Simulation summary

compound; case; theory; theoretical smallest direct gap [eV]; lab value
cubic barium zirconate; +1.6% axial strain in the [111] direction; PBE0@PBE; 5.919; unstrained BaZrO3 (cubic perovskite, Pm-3m): smallest direct gap 4.86 eV (UV-visible transmittance)